Relaxed structures from a DFT study of interstitial Au in Pb2ZrTiO6 (R3m)

They can include metastable forms and reference structures, such as a clean host or a free molecule. Learned potentials proposed many of the starting structures, and made any amorphous part.

A periodic cell (AuO36Pb12Ti6Zr6, charge +2, atomic moments summing to 0.9 μB), relaxed in r2SCAN with forces of up to 0.11 eV/Å left:
61
Lattice="5.7339 -6.621 -4.7477 -2.867 8.2762 -4.7477 5.7339 6.621 4.7477" pbc="T T T"
O 4.243 2.386 -7.564
Ti 2.876 1.783 -6.252
O 5.823 -1.64 -5.277
O 4.336 0.827 -5.33
O 4.346 5.676 -5.314
O 7.123 5.733 -5.282
O 1.455 5.864 -5.297
O 2.911 3.293 -5.2
Pb 5.638 3.547 -4.867
Pb 2.806 -1.516 -4.795
Zr 5.737 0.076 -4.011
Zr 8.592 4.962 -3.973
Au 4.338 7.472 -4.021
Zr 2.748 4.969 -3.913
O 7.21 -0.906 -2.806
O 4.326 -0.85 -2.811
O 0.129 1.765 -2.819
O 4.407 4.131 -2.815
O 7.121 4.087 -2.836
O 8.628 6.68 -2.823
O 7.255 9.059 -2.81
O 5.815 1.704 -2.731
O 1.446 4.104 -2.72
O 2.842 6.698 -2.708
O 1.517 9.194 -2.724
O 4.281 9.244 -2.712
Pb 2.54 1.711 -2.631
Pb -0.264 6.644 -2.613
Pb 5.627 -3.03 -2.535
Pb 8.392 1.771 -2.508
Pb 6.204 6.47 -2.307
Ti 8.661 -1.671 -1.717
Ti -0.076 3.347 -1.553
Ti 2.753 -1.664 -1.516
Ti 5.677 3.374 -1.537
Ti 2.804 8.282 -1.489
Pb 5.215 0.275 -0.814
O 2.893 0.043 -0.534
O 8.71 0.014 -0.535
O 7.232 2.545 -0.538
O 10.128 2.468 -0.493
O 1.484 2.564 -0.519
O 5.848 4.976 -0.481
O 7.278 7.449 -0.452
O 4.393 7.584 -0.492
O 2.994 9.942 -0.504
O 4.395 2.534 -0.433
Pb 2.622 4.845 -0.36
O 1.549 7.494 -0.416
O 4.353 12.492 -0.442
Pb 5.519 9.776 -0.256
Pb 11.316 0.057 -0.1
Zr 8.627 1.789 0.84
Zr 2.789 1.648 0.865
Zr 5.64 6.624 0.88
O 2.933 3.423 1.876
O 8.658 3.477 1.929
O 7.307 5.841 1.913
O 4.409 10.735 1.923
O 4.258 5.781 2.007
Pb 5.569 3.089 2.081

A periodic cell (AuO36Pb12Ti6Zr6, charge +4, atomic moments summing to 0.9 μB), relaxed in r2SCAN with forces of up to 0.14 eV/Å left:
61
Lattice="5.7339 -6.621 -4.7477 -2.867 8.2762 -4.7477 5.7339 6.621 4.7477" pbc="T T T"
O 4.135 2.504 -7.616
Ti 2.956 1.62 -6.273
Pb 0.529 3.608 -5.518
O 5.635 -1.631 -5.326
O 2.793 3.373 -5.326
O 4.218 5.884 -5.283
O 4.257 0.927 -5.195
O 7.058 5.732 -5.223
O 1.31 5.781 -5.168
Pb 5.816 3.266 -4.811
Zr 5.652 -0.035 -3.944
Zr 2.941 4.952 -3.87
Zr 8.513 5.094 -3.881
O 4.353 3.957 -2.865
O 4.206 8.951 -2.857
O 4.178 -0.947 -2.831
O 7.228 -0.8 -2.848
O 5.77 1.68 -2.786
O 1.368 4.116 -2.773
O 7.069 4.065 -2.811
O 2.762 6.683 -2.798
O 8.536 6.74 -2.768
O 7.098 9.029 -2.713
O 1.473 9.093 -2.749
Pb 6.004 -3.278 -2.574
Pb 0.145 6.412 -2.634
Pb 2.959 1.833 -2.5
Pb 5.849 6.844 -2.472
Pb 8.058 1.41 -2.371
Ti 2.727 8.229 -1.671
Ti 8.683 -1.704 -1.541
Ti 2.889 -1.555 -1.5
Ti 5.7 3.398 -1.486
Ti 0.062 3.312 -1.449
O 8.481 -0.003 -0.557
O 2.769 0.014 -0.502
O 1.377 2.449 -0.507
O 4.235 2.532 -0.545
O 7.099 2.499 -0.482
O 5.648 4.982 -0.525
O 1.416 7.452 -0.523
O 7.151 7.481 -0.501
O 2.881 9.898 -0.471
O 4.205 12.51 -0.49
O 10.026 2.599 -0.42
O 4.24 7.458 -0.433
Pb 0.2 0.06 -0.156
Pb 8.729 4.828 -0.17
Pb 5.874 -0.117 -0.141
Pb 2.944 5.062 -0.056
Zr 8.631 1.642 0.796
Au 4.273 9.093 0.754
Zr 2.925 1.674 0.866
Zr 5.855 6.541 0.859
O 2.699 3.416 1.929
O 7.21 5.624 1.942
O 4.24 5.671 1.93
O 4.324 10.716 1.941
O 5.663 8.325 1.998
O 8.48 3.268 2.078
Pb 5.966 3.377 2.256

A periodic cell (AuO36Pb12Ti6Zr6, charge +4, atomic moments summing to 0.9 μB), relaxed in r2SCAN with forces of up to 0.15 eV/Å left:
61
Lattice="5.7339 -6.621 -4.7477 -2.867 8.2762 -4.7477 5.7339 6.621 4.7477" pbc="T T T"
O 4.134 2.618 -7.585
Au 1.332 4.091 -6.352
Ti 2.964 1.531 -6.262
O 4.317 5.673 -5.366
O 4.352 0.883 -5.278
O 1.376 5.789 -5.252
O 7.144 5.761 -5.291
O 5.608 -1.683 -5.233
O 2.727 3.221 -5.188
Pb 2.951 -1.613 -4.862
Pb 5.771 3.447 -4.873
Zr 5.695 0.043 -3.854
Zr 2.906 4.982 -3.866
Zr 8.558 5.074 -3.886
Pb 6.363 -3.094 -2.867
O 4.332 3.951 -2.887
O 2.967 6.719 -2.859
O 8.668 6.796 -2.864
O 4.142 9.139 -2.879
O 7.196 -0.944 -2.847
O 4.142 -0.802 -2.811
O 5.905 1.748 -2.834
O 7.057 4.174 -2.835
O 1.372 4.19 -2.727
O 1.463 8.985 -2.747
O 7.098 9.034 -2.726
Pb 8.397 1.775 -2.608
Pb 2.827 1.87 -2.543
Pb 0.128 6.463 -2.481
Pb 5.762 6.69 -2.418
Ti 2.806 8.261 -1.562
Ti 8.718 -1.625 -1.527
Ti 2.772 -1.523 -1.522
Ti -0.005 3.313 -1.458
Ti 5.698 3.341 -1.52
O 4.324 2.397 -0.58
O 7.172 2.568 -0.551
O 5.574 4.966 -0.556
O 4.297 12.335 -0.56
O 8.431 -0.062 -0.509
O 2.701 -0.034 -0.466
O 10.085 2.4 -0.5
O 1.409 2.497 -0.48
O 1.53 7.303 -0.538
O 7.284 7.265 -0.529
O 4.382 7.525 -0.528
O 2.882 9.858 -0.435
Pb 5.843 -0.072 -0.163
Pb 2.976 5.096 -0.169
Pb 0.127 0.214 -0.096
Pb 5.222 9.695 0.118
Zr 8.507 1.608 0.682
Zr 2.983 1.61 0.852
Zr 5.772 6.579 0.879
O 2.892 3.417 1.849
O 8.601 3.344 1.937
O 7.18 5.583 1.921
O 4.187 5.796 1.923
O 5.815 8.365 1.906
O 4.306 10.674 1.951
Pb 5.869 3.281 2.274

A periodic cell (AuO36Pb12Ti6Zr6, charge +5), relaxed in r2SCAN with forces of up to 0.35 eV/Å left:
61
Lattice="5.7339 -6.621 -4.7477 -2.867 8.2762 -4.7477 5.7339 6.621 4.7477" pbc="T T T"
O 4.077 2.563 -7.639
Ti 2.932 1.629 -6.218
O 5.762 -1.651 -5.332
O 4.344 0.928 -5.279
O 2.725 3.317 -5.289
O 4.374 5.748 -5.262
O 1.491 5.869 -5.285
O 7.198 5.951 -5.294
Pb 5.864 3.205 -4.924
Pb 0.147 3.337 -4.916
Pb 5.514 -6.294 -4.604
Zr 5.733 -0.003 -3.927
Zr 2.953 4.914 -3.865
Zr 8.648 4.926 -3.909
O 3.013 -3.152 -2.901
O 7.292 -0.946 -2.908
O 0.221 1.81 -2.939
O 1.292 4.264 -2.886
O 6.997 4.253 -2.949
O 2.896 6.741 -2.871
O 8.543 6.743 -2.878
O 1.378 8.984 -2.854
O 4.008 9.312 -2.939
O 4.264 -0.787 -2.81
O 5.959 1.742 -2.829
O 7.121 9.074 -2.838
Pb 2.467 10.925 -2.847
O 4.275 3.947 -2.701
Pb 5.985 6.547 -2.677
Pb 2.71 1.584 -2.636
Pb 0.118 6.497 -2.555
Pb 5.614 -3.399 -2.526
Pb 8.511 1.605 -2.53
Ti 3.064 -1.65 -1.601
Ti 8.445 -1.634 -1.563
Ti -0.012 3.334 -1.596
Ti 5.743 3.347 -1.58
Ti 2.84 8.144 -1.557
O 2.635 10.009 -0.678
O 2.904 0.029 -0.617
O 8.507 0.034 -0.578
O 1.58 2.623 -0.624
O 7.38 2.715 -0.649
O 5.808 5.026 -0.617
O 1.464 7.422 -0.562
O 7.234 7.443 -0.56
O 4.308 7.627 -0.559
O 4.36 12.45 -0.572
O 10.233 2.361 -0.49
O 4.613 2.451 -0.277
Pb 5.643 -0.102 -0.235
Pb 2.791 4.786 -0.19
Pb 8.498 4.901 -0.224
Zr 5.69 6.737 0.631
Zr 2.746 1.562 0.732
Zr 8.5 1.73 0.808
O 3.083 3.356 1.891
O 4.307 5.838 1.947
O 7.248 5.796 1.863
O 4.306 10.651 1.953
Au 5.799 5.008 3.011

A periodic cell (AuO78Pb26Ti13Zr13, charge +5), relaxed in r2SCAN:
131
Lattice="11.4679 -3.3105 4.7477 8.6009 1.6552 -9.4954 2.867 8.2762 9.4954" pbc="T T T"
O 9.807 2.539 -7.576
Ti 8.562 1.635 -6.247
O 12.961 0.705 -5.264
O 7.147 0.79 -5.317
O 10.038 0.921 -5.291
O 8.394 3.316 -5.312
Pb 11.434 3.267 -4.828
Zr 11.416 0.005 -3.863
Zr 17.151 -0.025 -3.883
Zr 8.595 4.958 -3.878
O 18.62 -0.97 -2.883
O 17.36 1.742 -2.868
O 11.575 1.755 -2.858
O 12.723 4.203 -2.898
O 12.875 -1.002 -2.847
O 15.579 -0.756 -2.844
O 5.887 1.765 -2.814
O 10.012 3.981 -2.834
Pb 11.452 6.552 -2.491
Pb 8.607 1.647 -2.45
Pb 14.288 1.672 -2.44
Ti 14.317 -1.608 -1.56
Ti 5.768 3.337 -1.506
Ti 11.465 3.296 -1.505
Ti 17.19 3.309 -1.506
O 2.764 0.025 -0.627
O 14.19 -0.008 -0.557
O 12.966 2.602 -0.578
O 18.674 2.61 -0.555
O 7.33 2.7 -0.594
O 11.349 4.981 -0.583
O 17.082 4.977 -0.576
O 12.91 7.411 -0.563
O 10.067 7.592 -0.555
O 8.463 0.017 -0.548
O 10.121 2.383 -0.528
O 15.829 2.396 -0.541
O 4.561 2.434 -0.279
Pb 5.673 -0.161 -0.217
Pb 11.451 0.014 -0.074
Pb 8.58 4.865 -0.131
Pb 14.312 4.906 -0.067
Pb 17.246 -0.033 -0.049
Zr 2.655 1.51 0.786
Zr 11.437 6.601 0.849
Zr 14.356 1.623 0.877
Zr 8.624 1.697 0.868
Zr 17.154 6.596 0.876
O 6.883 1.045 1.788
O 11.648 -1.559 1.893
O 4.244 0.63 1.852
O 10.019 0.654 1.906
O 12.715 0.935 1.855
O 18.424 0.951 1.852
Pb 5.314 2.571 1.913
O 3.131 3.308 1.896
O 8.752 3.448 1.874
O 14.379 3.412 1.867
O 20.188 3.422 1.87
O 7.193 5.734 1.87
O 12.941 5.719 1.865
O 18.649 5.652 1.854
O 15.611 5.846 1.899
O 9.876 5.877 1.907
O 11.555 8.367 1.886
O 15.723 0.645 2.001
Pb 14.149 -1.666 2.211
Pb 11.585 3.193 2.243
Pb 17.213 3.268 2.17
Pb 8.544 -1.739 2.251
Pb 14.169 8.137 2.266
Pb 8.57 8.226 2.31
Au 5.751 4.973 3.038
Ti 11.384 0.001 3.228
Ti 8.79 4.984 3.22
Ti 14.277 4.96 3.223
Ti 20.06 4.957 3.205
Ti 5.679 -0.138 3.258
O 5.499 1.697 4.053
O 18.667 4.079 4.14
O 10.096 -0.906 4.21
O 7.206 -0.673 4.182
O 13.024 -0.643 4.162
O 11.356 1.651 4.171
O 17.133 1.693 4.162
O 7.189 4.132 4.163
O 12.899 4.074 4.159
O 15.758 4.244 4.185
O 4.3 4.282 4.242
O 8.551 6.631 4.181
O 14.191 6.624 4.184
O 19.945 6.645 4.163
O 10.057 4.216 4.267
Pb 14.339 1.472 4.597
Pb 22.732 6.497 4.643
Pb 8.623 1.61 4.685
Pb 11.498 6.561 4.72
Pb 17.129 6.643 4.668
Pb 5.779 7.11 4.811
Zr 17.177 3.448 5.42
Zr 11.485 3.28 5.628
Zr 8.672 8.291 5.635
Zr 5.717 3.296 5.651
O 7.182 2.305 6.589
O 13.001 2.254 6.569
O 9.899 2.53 6.631
O 17.297 5.084 6.59
O 4.356 7.363 6.578
O 7.054 7.497 6.628
O 15.737 2.51 6.71
O 5.833 5.034 6.691
O 11.602 5.025 6.656
O 10.072 7.295 6.658
O 12.76 7.466 6.656
Pb 11.271 -0.105 7.004
Pb 8.617 4.944 7.007
Pb 14.291 5.064 7.033
Ti 14.151 1.688 7.986
Ti 5.702 6.54 7.982
Ti 11.442 6.637 8.018
O 14.124 3.299 8.925
O 10.063 5.727 8.941
O 15.825 5.656 8.935
O 12.96 0.702 8.954
O 18.585 5.793 8.971
O 7.205 5.942 8.965
O 12.959 5.926 8.951
Pb 11.365 3.305 9.407
Zr 14.246 4.963 10.348
O 12.722 4.247 11.407
O 8.772 6.742 11.382

A periodic cell (AuO36Pb12Ti6Zr6, charge +5), relaxed in r2SCAN with forces of up to 0.24 eV/Å left:
61
Lattice="5.7339 -6.621 -4.7477 -2.867 8.2762 -4.7477 5.7339 6.621 4.7477" pbc="T T T"
O 4.258 2.473 -7.526
Pb 3.039 4.287 -7.491
Ti 2.826 1.498 -6.199
O 5.775 -1.638 -5.268
O 2.791 3.332 -5.284
O 4.283 5.789 -5.29
O 4.236 0.884 -5.16
O 1.395 5.937 -5.176
O 7.115 5.775 -5.137
Pb 5.827 3.27 -4.864
Pb 0.134 3.166 -4.831
Zr 5.7 0.078 -4.045
Zr 2.913 4.894 -3.832
Zr 8.631 4.881 -3.78
O 5.933 1.785 -2.91
O 3.051 6.782 -2.886
O 1.615 9.05 -2.867
O 7.193 -0.849 -2.765
O 0.187 1.753 -2.799
O 4.437 4.095 -2.78
O 1.384 4.225 -2.752
O 8.659 6.705 -2.79
O 7.322 9.09 -2.79
O 4.255 -0.729 -2.696
O 4.259 9.204 -2.703
O 7.178 4.094 -2.644
Pb 0.127 6.42 -2.592
Pb 2.769 1.498 -2.501
Pb 5.679 6.533 -2.471
Pb 8.427 1.588 -2.443
Pb 2.818 11.471 -2.405
Au 5.706 -1.536 -1.577
Ti 2.688 -1.692 -1.534
Ti 8.759 -1.667 -1.457
Ti -0.04 3.275 -1.506
Ti 5.713 3.322 -1.537
Ti 2.918 8.222 -1.408
O 1.459 7.4 -0.576
O 2.627 0.004 -0.539
O 4.445 2.249 -0.534
O 10.092 2.488 -0.453
O 5.742 4.906 -0.462
O 7.141 7.435 -0.498
O 4.335 7.494 -0.458
O 2.728 9.902 -0.474
O 4.244 12.416 -0.509
O 8.425 -0.044 -0.404
O 7.137 2.387 -0.441
O 1.463 2.613 -0.397
Pb 2.646 4.77 -0.118
Pb 8.452 4.853 -0.136
Pb 2.973 14.712 -0.107
Pb 5.972 0.421 0.237
Zr 2.934 1.593 0.82
Zr 8.714 1.69 0.91
Zr 5.658 6.574 0.911
O 2.914 3.385 1.925
O 8.643 3.455 1.935
O 7.292 5.767 1.88
O 4.44 10.694 1.962
O 4.217 5.815 2.099

A periodic cell (AuO78Pb26Ti13Zr13, charge +5), relaxed in r2SCAN:
131
Lattice="11.4679 -3.3105 4.7477 8.6009 1.6552 -9.4954 2.867 8.2762 9.4954" pbc="T T T"
O 9.903 2.547 -7.605
Ti 8.538 1.608 -6.267
O 7.2 0.749 -5.3
O 10.108 0.95 -5.309
O 8.514 3.291 -5.321
O 12.947 0.8 -5.243
O 15.767 0.974 -5.198
Pb 11.455 3.083 -4.901
Zr 11.338 -0.092 -3.911
Zr 17.246 -0.036 -3.88
Zr 8.587 4.916 -3.876
O 18.701 -0.962 -2.861
O 12.957 -0.923 -2.915
O 15.616 -0.783 -2.885
Pb 14.179 0.97 -2.869
O 5.843 1.728 -2.876
O 11.645 1.719 -2.884
O 17.269 1.764 -2.86
O 10.14 3.987 -2.929
O 7.047 4.137 -2.84
O 12.865 4.229 -2.74
Pb 8.427 1.498 -2.5
Pb 11.443 6.565 -2.464
Au 14.326 3.422 -1.619
Ti 14.3 -1.771 -1.47
Ti 5.739 3.301 -1.519
Ti 11.26 3.296 -1.548
Ti 17.374 3.299 -1.538
O 14.2 0.017 -0.651
O 8.421 -0.007 -0.563
O 4.3 2.417 -0.598
O 10.035 2.361 -0.587
O 11.2 4.936 -0.57
O 17.151 4.963 -0.562
O 12.987 7.183 -0.595
O 10.123 7.573 -0.558
O 2.734 -0.068 -0.527
O 15.77 2.519 -0.549
O 18.626 2.523 -0.481
O 7.152 2.561 -0.519
O 12.873 2.635 -0.476
Pb 11.473 -0.104 -0.09
Pb 17.195 -0.093 -0.077
Pb 5.798 -0.048 -0.055
Pb 8.52 4.913 -0.092
Pb 14.405 5.544 0.098
Zr 2.873 1.621 0.842
Zr 8.611 1.609 0.861
Zr 14.316 1.633 0.896
Zr 11.373 6.598 0.851
O 15.805 0.664 1.824
O 8.711 3.418 1.844
O 12.968 5.633 1.791
O 11.461 -1.574 1.881
O 4.336 0.745 1.909
O 10.088 0.741 1.886
O 12.774 0.81 1.87
O 7.011 0.917 1.907
O 2.863 3.417 1.857
O 20.196 3.374 1.913
O 18.671 5.649 1.94
O 7.21 5.69 1.871
O 15.655 5.837 1.865
O 9.874 5.87 1.924
O 11.631 8.355 1.873
O 14.476 3.357 1.963
Pb 5.766 3.099 2.145
Pb 11.428 3.239 2.247
Pb 17.121 3.273 2.248
Pb 8.727 -1.793 2.27
Pb 14.352 -1.584 2.282
Pb 8.49 8.14 2.253
Pb 14.286 8.31 2.305
Ti 5.737 -0.045 3.239
Ti 11.462 -0.014 3.224
Ti 8.597 4.925 3.202
Ti 14.301 4.896 3.265
Ti 20.059 4.923 3.253
O 7.19 4.058 4.121
O 14.215 6.626 4.139
O 10.024 -0.841 4.188
O 12.913 -0.781 4.164
O 5.626 1.67 4.169
O 11.383 1.657 4.167
O 17.081 1.66 4.164
O 12.916 4.099 4.193
O 18.679 4.111 4.235
O 4.264 4.246 4.205
O 10.072 4.245 4.174
O 15.827 4.277 4.205
O 8.444 6.61 4.179
O 19.992 6.634 4.181
Pb 8.589 1.446 4.611
Pb 17.218 6.392 4.576
Pb 5.722 6.579 4.605
Pb 14.294 1.605 4.683
Pb 11.355 6.51 4.667
Zr 5.709 3.411 5.39
Zr 17.16 3.242 5.627
Zr 11.422 3.274 5.594
Zr 8.574 8.228 5.605
O 5.858 5.096 6.52
O 12.944 2.445 6.613
O 9.864 2.524 6.644
O 15.598 2.531 6.649
O 11.544 5.053 6.627
O 10.064 7.332 6.604
O 7.171 2.467 6.67
O 17.312 5.046 6.654
O 4.271 7.262 6.693
O 7.005 7.498 6.683
O 12.718 7.493 6.676
Pb 11.584 -0.18 7.002
Pb 14.198 4.779 7.005
Pb 8.536 4.873 7.04
Ti 5.718 6.69 7.871
Ti 14.275 1.613 7.959
Ti 11.455 6.575 7.983
O 12.856 0.801 8.898
O 14.178 3.316 8.925
O 7.093 5.7 8.945
O 10.005 5.772 8.921
O 15.786 5.729 8.977
O 12.896 5.869 8.955
O 18.652 5.881 8.961
Pb 11.558 3.205 9.44
Pb 2.892 8.234 9.433
Zr 14.319 4.928 10.369
Zr 8.724 4.958 10.361
O 12.728 4.193 11.372
O 8.694 6.73 11.389

A periodic cell (AuO36Pb12Ti6Zr6, charge +5), relaxed in r2SCAN with forces of up to 0.31 eV/Å left:
61
Lattice="5.7339 -6.621 -4.7477 -2.867 8.2762 -4.7477 5.7339 6.621 4.7477" pbc="T T T"
O 4.239 2.233 -7.588
Ti 2.98 1.572 -6.269
O 5.591 -1.668 -5.367
O 2.784 3.36 -5.376
Pb 0.544 3.554 -5.376
O 4.159 5.939 -5.254
O 6.96 5.775 -5.066
Pb 3.025 -1.72 -5.044
O 4.199 0.948 -5.017
Pb 5.864 3.253 -4.959
O 1.253 5.75 -5.022
Zr 5.755 -0.047 -3.945
Zr 2.988 4.944 -3.889
Zr 8.531 5.08 -3.918
O 7.248 -1.052 -2.959
O 4.437 3.836 -2.961
O 1.455 3.872 -2.764
O 4.249 8.809 -2.848
O 7.19 8.892 -2.842
O 1.478 8.953 -2.847
O 4.279 -1.031 -2.748
O 7.225 3.812 -2.741
Pb 0.078 6.548 -2.742
Pb 5.977 -3.2 -2.602
Pb 2.914 1.781 -2.626
O 2.781 6.504 -2.62
O 5.927 1.482 -2.546
O 8.583 6.512 -2.532
Pb 5.852 6.802 -2.512
Pb 8.099 1.785 -2.128
Ti 2.745 8.171 -1.731
Ti 8.676 -1.723 -1.621
Ti 2.928 -1.584 -1.526
Ti 0.085 3.317 -1.51
Ti 5.605 3.339 -1.452
O 8.382 0.09 -0.742
O 9.811 2.559 -0.589
O 5.63 4.976 -0.61
O 2.764 -0.012 -0.542
O 4.159 2.541 -0.548
O 1.366 7.486 -0.503
O 7.102 7.508 -0.474
O 2.886 9.855 -0.506
O 4.152 12.547 -0.455
O 1.233 2.395 -0.377
O 4.16 7.345 -0.386
Pb 5.847 -0.073 -0.306
O 7.002 2.53 -0.298
Pb 0.156 0.075 -0.217
Pb 2.916 5.108 -0.166
Au 4.227 8.998 0.743
Zr 5.857 6.481 0.835
Zr 2.875 1.637 0.856
Zr 8.623 1.613 0.916
O 4.293 5.496 1.936
O 7.248 5.547 1.895
O 4.386 10.664 1.858
O 5.579 8.212 2.027
O 2.727 3.211 2.134
O 8.53 3.173 2.206
Pb 5.987 3.38 2.231

A periodic cell (AuO78Pb26Ti13Zr13, charge +5), relaxed in r2SCAN:
131
Lattice="11.4679 -3.3105 4.7477 8.6009 1.6552 -9.4954 2.867 8.2762 9.4954" pbc="T T T"
O 10.028 2.244 -7.592
Ti 8.617 1.684 -6.256
O 7.049 0.945 -5.321
O 12.766 0.97 -5.319
O 8.648 3.295 -5.309
O 9.858 0.672 -5.189
O 15.625 0.766 -5.218
Pb 11.558 3.481 -4.881
Zr 17.265 0.004 -3.867
Zr 11.445 0.18 -3.926
Zr 8.643 4.979 -3.912
O 12.996 -0.883 -2.926
O 18.764 -0.875 -2.882
O 7.121 3.959 -2.87
O 10.098 4.101 -2.865
O 5.645 1.64 -2.762
O 17.058 1.718 -2.827
O 12.827 4.048 -2.84
O 15.776 -0.944 -2.72
O 11.359 1.732 -2.747
Pb 14.548 1.717 -2.568
Pb 8.66 1.87 -2.482
Pb 11.661 6.543 -2.514
Ti 14.447 -1.604 -1.525
Ti 5.751 3.343 -1.541
Ti 11.531 3.309 -1.494
Ti 17.252 3.303 -1.533
O 2.867 0.003 -0.593
O 8.509 0.047 -0.591
O 14.24 -0.021 -0.576
O 15.668 2.532 -0.582
O 17.123 4.933 -0.562
O 11.438 4.996 -0.587
O 12.818 7.554 -0.554
O 7.059 2.448 -0.491
O 18.513 2.399 -0.493
O 4.263 2.493 -0.534
O 9.933 2.602 -0.531
O 9.932 7.392 -0.466
O 12.79 2.455 -0.447
Pb 14.533 4.937 -0.306
Pb 5.739 0.233 -0.179
Pb 0.116 0.017 -0.054
Pb 11.568 0.034 -0.115
Pb 17.322 0.042 -0.116
Pb 8.822 4.926 -0.13
Zr 14.358 1.626 0.831
Zr 11.506 6.635 0.844
Zr 2.874 1.704 0.867
Zr 8.61 1.677 0.871
O 4.366 0.658 1.82
O 10.079 0.694 1.843
O 15.83 0.675 1.847
O 7.06 0.705 1.886
O 12.836 0.676 1.905
O 19.911 3.386 1.922
O 10.004 5.611 1.878
O 15.707 5.603 1.867
O 7.265 5.686 1.901
O 12.977 5.733 1.908
O 11.387 -1.644 2.031
O 8.515 3.335 1.995
O 14.289 3.302 1.975
O 18.619 5.765 1.953
O 11.293 8.301 1.958
O 2.785 3.278 2.096
Pb 8.878 -1.49 2.157
Pb 14.505 -1.545 2.235
Pb 5.95 3.41 2.233
Pb 17.382 3.43 2.17
Pb 8.797 8.336 2.196
Pb 14.518 8.464 2.167
Pb 11.467 3.299 2.259
Ti 14.251 4.901 2.971
Ti 5.745 0.086 3.206
Ti 20.149 4.887 3.222
Ti 8.672 4.998 3.248
Ti 11.524 0.008 3.263
Pb 17.736 6.867 3.92
O 11.397 1.664 4.141
O 17.163 1.661 4.136
O 12.845 4.11 4.14
O 8.636 6.646 4.135
O 9.951 -0.747 4.198
O 5.687 1.688 4.152
O 7.112 4.238 4.218
O 18.572 4.168 4.168
O 14.343 6.548 4.235
O 20.01 6.615 4.177
O 12.81 -0.831 4.334
O 9.974 4.121 4.296
O 15.645 4.079 4.309
O 4.153 4.189 4.334
Pb 14.387 1.795 4.593
Pb 5.847 6.682 4.606
Pb 11.605 6.67 4.613
Pb 8.72 1.672 4.658
Au 15.706 5.726 5.464
Zr 17.331 3.191 5.563
Zr 5.771 3.332 5.588
Zr 11.5 3.303 5.578
Zr 8.639 8.281 5.585
O 12.991 2.291 6.504
O 10.202 7.308 6.532
O 15.743 2.268 6.616
O 7.235 2.425 6.628
O 7.186 7.2 6.621
O 4.45 7.353 6.555
O 10.003 2.317 6.651
O 17.093 4.968 6.702
O 12.986 7.217 6.721
O 11.72 4.923 6.813
O 5.663 4.957 6.766
Pb 8.479 5.068 6.939
Pb 11.604 0.137 6.985
Pb 13.879 5.199 7.407
Ti 14.406 1.651 7.888
Ti 5.723 6.653 7.984
Ti 11.322 6.733 8.018
O 14.141 3.446 8.751
O 12.795 0.976 8.948
O 9.913 5.863 8.881
O 15.526 5.88 8.853
O 7.06 5.719 8.983
O 18.436 5.689 9.08
O 12.727 5.855 9.156
Pb 11.588 3.282 9.4
Zr 8.591 4.976 10.256
Zr 14.378 4.965 10.465
O 12.839 3.964 11.388
O 8.475 6.556 11.559

A periodic cell (AuO36Pb12Ti6Zr6, charge +2, atomic moments summing to 0.9 μB), relaxed in r2SCAN with forces of up to 0.20 eV/Å left:
61
Lattice="5.7339 -6.621 -4.7477 -2.867 8.2762 -4.7477 5.7339 6.621 4.7477" pbc="T T T"
O 4.194 2.489 -7.584
Ti 2.937 1.644 -6.252
O 4.312 0.858 -5.281
O 2.73 3.308 -5.324
O 1.452 5.863 -5.316
O 5.687 -1.706 -5.231
O 4.345 5.719 -5.242
O 7.143 5.849 -5.222
Pb 2.848 -1.55 -4.822
Pb 5.822 3.447 -4.83
Zr 2.794 4.917 -3.992
Zr 5.684 0.049 -3.863
Zr 8.693 4.93 -3.88
Pb 6.286 6.877 -3.048
O 2.998 -3.178 -2.869
O 4.27 3.919 -2.866
O 7.034 4.203 -2.861
O 2.821 6.705 -2.857
O 8.638 6.718 -2.86
O 7.222 9.056 -2.851
O 7.152 -0.919 -2.772
O 4.126 -0.731 -2.831
O 5.863 1.759 -2.834
O 1.305 4.151 -2.835
O 1.448 8.936 -2.81
O 4.162 9.143 -2.812
Pb 5.636 -3.368 -2.516
Pb 8.672 1.512 -2.517
Pb 0.141 6.657 -2.461
Pb 2.87 1.703 -2.449
Ti -0.074 3.294 -1.554
Au 4.264 5.778 -1.625
Ti 8.587 -1.671 -1.517
Ti 2.861 -1.639 -1.504
Ti 5.804 3.205 -1.531
Ti 2.813 8.395 -1.492
O 10.085 2.349 -0.564
O 4.327 12.324 -0.576
O 2.716 -0.018 -0.521
O 8.458 -0.044 -0.466
O 4.375 2.35 -0.549
O 1.437 2.505 -0.509
O 7.197 2.514 -0.54
O 1.442 7.391 -0.547
O 7.219 7.414 -0.541
O 2.692 9.958 -0.529
O 5.731 4.855 -0.422
O 4.262 7.653 -0.388
Pb 0.165 0.157 -0.178
Pb 5.842 0.01 -0.096
Pb 5.81 9.815 -0.137
Pb 2.368 4.72 0.061
Zr 2.917 1.621 0.886
Zr 8.575 1.718 0.871
Zr 5.735 6.622 0.868
O 2.932 3.382 1.946
O 7.167 5.636 1.913
O 5.862 8.35 1.922
O 4.334 10.581 1.929
O 4.198 5.851 2.001
Pb 5.741 3.482 2.238
